compound	space group	observed	functional	volume [Å³ per atom]
orthorhombic Ni<sub>2</sub>CuBi<sub>4</sub>	Cmcm	-	r2SCAN+rVV10	23
MgPdAl2	Pnma	-	r²SCAN	17
orthorhombic Ti<sub>4</sub>FeCo	Cmmm	-	r²SCAN	14
Ra2GaGeN	P21/m	-	r2SCAN+rVV10	29
trigonal LiAmVF<sub>6</sub>	P-31c	-	r2SCAN+U	13
hexagonal Y<sub>2</sub>NS	P6<sub>3</sub>/mmc	-	r²SCAN	18
C6H8Na2O11S2	P-1	volume = 10.00 Å³/atom (100 K, diffraction)	r2SCAN+rVV10	10
Ag3PtCl8	C222	-	r2SCAN+rVV10	24
cubic SrAcB<sub>12</sub>	Fm-3m	-	r²SCAN	11
monoclinic Ba<sub>3</sub>CaMo<sub>2</sub>O<sub>9</sub>	C2	-	r2SCAN+U	14
cubic Cu<sub>15</sub>Ge<sub>4</sub>	I-43d	-	r²SCAN	12
K2SnF6	P-3m1	-	r²SCAN	15